Crystal & Space group & Method & Cell volume per atom [Å3/atom] & experiment \\
\hline
La₃Tl & #221 & HSE06 & 33.0 & volume = 32.39 Å³/atom (diffraction) \\
CH4N2Se & P21212 & r²SCAN+D3(BJ) & 11.7 & - \\
La₂InTe & #166 & r²SCAN & 35.0 & - \\
MnNiSn & #216 & PET-OMat-S (machine-learned potential) & 17.0 & - \\